[r²SCAN] NaPdGa (Pnma): volume per atom = 18.7 Å³ per atom
[r²SCAN] Ac2CuSe (Cmcm): volume per atom = 30.8 Å³ per atom
[r2SCAN+rVV10] NaUO3F (R3m): volume per atom = 12.6 Å³ per atom
[GGA-PBE] SnPtCa (F-43m): volume per atom = 25.0 Å³ per atom
[r²SCAN] Y2CaH4O2 (Imm2): volume per atom = 12.6 Å³ per atom
[GGA-PBEsol] AlLiRb2F6 (Fm-3m): volume per atom = 13.1 Å³ per atom
[r²SCAN] Ag2GeWO6 (R-3): volume per atom = 10.9 Å³ per atom
[HSE06] Li4CN2F2 (C2/m): volume per atom = 10.4 Å³ per atom
[r²SCAN] Pd6Si2P (P-62m): volume per atom = 14.1 Å³ per atom
[r2SCAN+rVV10] SrRhGe (P4/nmm): volume per atom = 24.6 Å³ per atom
[r2SCAN+rVV10] SrAsBr (P4mm): volume per atom = 27.4 Å³ per atom
[rev-vdW-DF2] OsY2Br2 (R-3m): volume per atom = 27.2 Å³ per atom
[GGA-PBEsol] Pt2Mg2LiGe2 (P-4m2): volume per atom = 16.3 Å³ per atom
[r²SCAN] InGa3Al (I4mm): volume per atom = 20.3 Å³ per atom
[HSE06] NaTaO2 (P63/mmc): volume per atom = 10.8 Å³ per atom
[r2SCAN+D4] H2SO4 (sulfuric acid) (C2/c): volume per atom = 10.6 Å³ per atom; vs measured: volume = 11.15 Å³/atom (diffraction)